Er3Cu4Ge4 (Immm): calculated and measured properties

Volume. Calculations give 17.02 Å³/atom with r²SCAN. Measurements give 17.19 Å³/atom (diffraction).